First-principles data

Formula & Symmetry & System & Method & Remark & Result & measured \\
\hline
MgRuIn$_2$ & #63 & Ru-site Ag, 1 in 6 & PBEsol & - & energy of substitution -0.23 eV & - \\
Bi$_4$STe$_5$ & #1 & Te-site Se (site 5 of 5), 1 in 15 & rVV10 & - & energy of substitution -0.21 eV & - \\
W$_7$Ni$_6$(10-11) & #166 & 4.1 Å film & r2SCAN+rVV10 & - & γ$_{surf}$ 3.56 J/m^2 & - \\
Rh$_8$Cu(110) & #139 & 11.3 Å film & BLYP & doubtful: it includes the strain energy of another functional's geometry & γ$_{surf}$ 1.71 J/m^2 & - \\
ZrTa$_2$ & #194 & Ta-site Ti (6-fold site), 1 in 24 & PET-MAD-S 1.6 (machine-learned potential) & - & energy of substitution 0.13 eV & - \\
NbFe$_2$Pd & #123 & neutral antisite Fe on the Nb sublattice, 32-atom cell, from the pure elements & MACE-MPA-0 (machine-learned potential) & - & formation energy E$_f$ 0.83 eV & - \\
Sn$_2$Ag$_3$AuIn$_2$Bi$_2$ & #156 & - & r2SCAN & - & volume per atom 28.7 Å³/atom & - \\
TaPd$_3$(0001) & #194 & 11.5 Å film & PBEsol & - & work function Φ 4.90 eV & - \\
Ga$_3$Al$_3$As$_5$Sb & #6 & neutral vacancy on the As sublattice (site 2 of 5), 24-atom cell, from the pure elements & r2SCAN & - & formation energy E$_f$ 3.51 eV & - \\
Mg$_2$Ga$_2$Al$_3$(100) & #12 & 14.2 Å film & mBEEF & doubtful: it includes the strain energy of another functional's geometry & γ$_{surf}$ 0.72 J/m^2 & - \\
HfNiSi$_2$(100) & #129 & 3.7 Å film & r2SCAN & doubtful & density of states within about 0.2 eV of the Fermi energy 0.575 states/eV per atom & - \\
FeCoNi$_3$ & #63 & - & HSE06 & - & magnetic moment 1.42 μB per atom & - \\
SrMg2H6 & P4/mmm & neutral H vacancy (site 1 of 3), 72-atom cell & LDA & - & net spin magnetisation per cell 0.926 μB; maximum local spin moment 0.030 μB & - \\
Mn$_6$CoPt & #123 & - & PBEsol+DMFT & - & largest lasting magnetic moment of any d shell in the paramagnetic regime 1.965 μB; largest instantaneous d-shell magnetic moment 2.728 μB & - \\
Sr$_3$CaZn$_2$(110) & #99 & 5.4 Å film & LDA & - & density of states within about 0.2 eV of the Fermi energy 0.883 states/eV per atom & - \\
CsRu$_2$As$_2$(101) & #139 & 7.7 Å film & r2SCAN+D3(BJ)-ATM & - & theoretical band gap 0.00 eV & - \\
AlB2-type VB2 & P6/mmm & neutral N interstitial, 24-atom cell, B-rich & PET-OMat-S (machine-learned potential) & - & formation energy E$_f$ 4.81 eV & - \\
double perovskite Ca$_2$OsInO$_6$ & - & neutral vacancy on the Ca sublattice, 40-atom cell & LDA & not the ground state & net spin magnetisation per cell 9.973 μB; maximum local spin moment 1.553 μB & - \\
MgLa$_5$Sc$_2$ & #107 & neutral Mg interstitial, 32-atom cell, from the pure elements & MACE-MPA-0 (machine-learned potential) & doubtful: it relaxed to a cell whose proportions differ from the given one's by over 8% & formation energy E$_f$ 0.96 eV & - \\
Sc$_2$H$_2$ClBr$_3$ & #156 & Br-site Se (site 3 of 3), 1 in 12 & MACE-MPA-0+D3(BJ) (machine-learned potential) & - & energy of substitution 1.53 eV & - \\
tetragonal Fe$_2$B & - & - & r2SCAN & - & density of states within about 0.4 eV of the Fermi energy 0.462 states/eV per atom; spin polarization around the Fermi energy -44.37 %; maximum local spin moment 2.496 μB & ordered moment 1.9 μB (tetragonal CuAl2-type, for Fe) \\
TiRh5Zn2 & I4/mmm & - & r2SCAN & - & density of states within about 0.2 eV of the Fermi energy 0.501 states/eV per atom & - \\
CoSi & Pnma & (100) surface, 10.6 Å film & rMS-RPBEl & - & magnetic moment 0.42 μB per atom & - \\
Zr$_3$Ni$_4$Si$_4$ & #71 & Zr-site Ti (12-fold site), 1 in 9 & PET-OMAD-S (machine-learned potential) & - & energy of substitution 0.40 eV & - \\